DFT results

Crystal	Space group	System	Functional	Remark	Result	observed
O2 Si1	#36	point defect H_{O} (site 2 of 5), 1 in every 16 substituted	hybrid DFT (HSE06)	-	unit-cell parameter a 8.955 angstrom; lattice parameter b 10.22 angstrom; c 8.791 angstrom; mean dopant–neighbour distance over the 2 closest atoms 1.773 angstrom; relative change in volume per atom 2.165 %	-
BiSb3S6	P21/m	Zn substituting for Sb (site 1 of 3), 1 in 12	DFT (r2SCAN)	-	unit-cell parameter a 11.49 angstrom; lattice parameter b 3.882 angstrom; c 12.07 angstrom; mean dopant–neighbour distance over the 3 closest atoms 2.392 angstrom; relative change in volume per atom 0.376 %	-
RbSO2H	C2/m	F substituting for O (site 2 of 3), 1 in 16	DFT (r2SCAN)	-	unit-cell parameter a 10.47 angstrom; lattice parameter b 5.879 angstrom; c 11.95 angstrom; mean shortest interatomic distance from the doping site 2.257 angstrom; relative change in volume per atom 2.105 %	-
rubidium potassium magnesium hydride RbKMg₂H₆	#123	point defect Cs_{K}, 1 in every 4 substituted	DFT (r2SCAN)	-	unit-cell parameter a 4.081 angstrom; c 8.158 angstrom; mean dopant–neighbour distance over the 12 closest atoms 2.930 angstrom; relative change in volume per atom 2.551 %	-
Sn5Ge8Si	Imm2	In substituting for Ge (site 6 of 8), 1 in 16	DFT (r2SCAN)	-	unit-cell parameter a 4.231 angstrom; lattice parameter b 4.221 angstrom; c 42.61 angstrom; mean dopant–neighbour distance over the 4 closest atoms 2.697 angstrom; relative change in volume per atom 1.419 %	-
Fe2 O1 Se2 Sr1	#59	-	DFT (r2SCAN)	not the ground state	unit-cell parameter a 3.916 angstrom; lattice parameter b 9.533 angstrom; c 6.669 angstrom	a = 3.991 Å (10 K, neutron powder diffraction, on the paper's own axes)
C2 N2 Nb1 Ti3	#160	point defect P_{C} (next to 6 Ti), 1 in every 8 substituted	DFT (r2SCAN)	-	unit-cell parameter a 3.090 angstrom; c 30.29 angstrom; mean dopant–neighbour distance over the 6 closest atoms 2.319 angstrom; relative change in volume per atom 3.083 %	-
hafnium palladium germanide HfPdGe	#157	point defect Bi_{Ge} (next to 6 Hf and 3 Pd), 1 in every 9 substituted	DFT (r2SCAN)	-	unit-cell parameter a 6.795 angstrom; c 3.890 angstrom; mean dopant–neighbour distance over the 9 closest atoms 2.865 angstrom; relative change in volume per atom 2.576 %	-
titanium tin selenide TiSnSe₄	#164	-	r²SCAN+D3(BJ)	-	unit-cell parameter a 3.697 angstrom; c 24.53 angstrom	-
wurtzite-stannite Cu₂MnGeSe₄	-	-	DFT (r2SCAN)	-	unit-cell parameter a 7.982 angstrom; lattice parameter b 6.834 angstrom; c 6.550 angstrom	a = 7.996 Å (on the paper's own axes)
beta-MoSi2	P6222	Ti substituting for Si, 1 in 18	DFT (r2SCAN)	-	unit-cell parameter a 4.607 angstrom; c 6.607 angstrom; mean dopant–neighbour distance over the 10 closest atoms 2.656 angstrom; relative change in volume per atom 1.476 %	-
tantalum molybdenum carbide TaMo₂C₂	#12	-	DFT (r2SCAN)	-	unit-cell parameter a 5.292 angstrom; lattice parameter b 3.055 angstrom; c 7.601 angstrom; volumetric mass density 11.03 g/cm³; avg. NN distance r_NN 2.138 angstrom; average distance from Ta to its 6 nearest neighbors 2.210 angstrom	-
Zr-Mn-In compound ZrMn₄In	#216	-	DFT (PBEsol)	-	unit-cell parameter a 6.871 angstrom	-
zirconium titanium niobium nitride Zr₂TiNb₃N₆	#156	point defect B_{N} (site 3 of 6), 1 in every 24 substituted	DFT (r2SCAN)	-	unit-cell parameter a 3.047 angstrom; c 16.40 angstrom; mean dopant–neighbour distance over the 6 closest atoms 2.252 angstrom; relative change in volume per atom 0.703 %	-
As1 Ga2 In2 N3	#156	point defect Sn_{As}, 1 in every 4 substituted	DFT (r2SCAN)	-	unit-cell parameter a 3.545 angstrom; c 11.98 angstrom; mean dopant–neighbour distance over the 4 closest atoms 2.591 angstrom; relative change in volume per atom 1.429 %	-
S2 Sb2 Te1	#160	point defect Ge_{Sb} (next to 3 S and 3 Te), 1 in every 14 substituted	r²SCAN+D3(BJ)	doubtful: the cells may differ in a second way, such as a distortion that only some of them made, so their differences needn't come from the stated change	unit-cell parameter a 4.110 angstrom; c 28.33 angstrom; mean dopant–neighbour distance over the 6 closest atoms 3.010 angstrom; relative change in volume per atom 3.264 %	-